r2SCAN+D3(BJ) run on C7H4BrNO in P2_1, P = 1 GPa finished: volume = 10.7 Å³ per atom; vs expt.: C7H4BrNO (P21) at ambient pressure: volume = 11.71 Å³/atom (100 K, diffraction)